Cd2SSe in R3m by Stillinger-Weber (force field) → V/N 26 Å³ per atom
Ta6CN2 in P312, -1.6% biaxial strain in the (10-10) plane by r2SCAN → V/N 13 Å³ per atom
CuAu-ordered Ga2AsSb in P-4m2, -2.4% biaxial strain in the (001) plane by MACE-MPA-0 (machine-learned potential) → V/N 26 Å³ per atom
GeS in R3m by PET-OMat-S (machine-learned potential) → V/N 21 Å³ per atom [lab value: GeS (Pnma): volume = 20.54 Å³/atom (diffraction)]
vacancy-ordered double perovskite Rb₂SnBr₆ in Fm3̄m by LDA → V/N 31 Å³ per atom
zinc-blende CuCl, -1.5% biaxial strain in the (110) plane by PBE+D3(BJ) → V/N 19 Å³ per atom [lab value: unstrained CuCl (F-43m): volume = 19.90 Å³/atom (diffraction)]
CuCoNi₂ in F4̄3m by SevenNet-l3i5 (machine-learned potential) → V/N 11 Å³ per atom
HfTi₂N₃ in P2₁/m by SevenNet-l3i5 (machine-learned potential) → V/N 10 Å³ per atom
AgCu₂Al in P3m1 by PET-MAD-S 1.6 (machine-learned potential) → V/N 14 Å³ per atom
ordered Ba₀.₅Sr₀.₅HfO₃ in Fm3̄m, +3% biaxial strain in the (001) plane by PBEsol → V/N 15 Å³ per atom
zinc-blende InSb in F-43m by PET-OMat-S (machine-learned potential) → V/N 36 Å³ per atom [lab value: volume = 34.12 Å³/atom (diffraction)]
Pb4SSeTe2 in R3m, +3% biaxial strain in the (0001) plane by GFN1-xTB (tight binding) → V/N 28 Å³ per atom
K2Li2AsBr in R3m by PET-OMAD-S+D3(BJ) (machine-learned potential) → V/N 30 Å³ per atom
GaAl₆As₅Sb₂ in R3m by revPBE+D3(BJ) → V/N 24 Å³ per atom
Hf₂SnO₆ in P3̄m1 by PBE → V/N 11 Å³ per atom
CuInSe₂ in P4̄m2, +1% biaxial strain in the (001) plane by rSCAN → V/N 25 Å³ per atom [lab value: unstrained CuInSe2 (I-42d): volume = 24.29 Å³/atom (diffraction)]
CaPbTe₂ in P4/mmm, +0.8% biaxial strain in the (001) plane by PET-MAD-S 1.6 (machine-learned potential) → V/N 34 Å³ per atom
antiperovskite La₃AlC, +1.5% biaxial strain in the (001) plane by PET-MAD-S 1.6 (machine-learned potential) → V/N 28 Å³ per atom
PbSiC₂ in P3m1 by PBE → V/N 14 Å³ per atom
ordered Ca₃Sn₀.₅Ge₀.₅O in P4/mmm, -1.2% biaxial strain in the (001) plane by PBEsol → V/N 21 Å³ per atom
GaIn2P2As in P3m1 by PET-OMAD-S (machine-learned potential) → V/N 25 Å³ per atom
Al₃Cu₂ in P3̄m1 by EAM (force field) → V/N 16 Å³ per atom
V5NbC3N3 in P3m1 by GFN1-xTB (tight binding) → V/N 8 Å³ per atom
AuLi2AsTe4 in P-42m, -2.4% biaxial strain in the (110) plane by PBEsol → V/N 29 Å³ per atom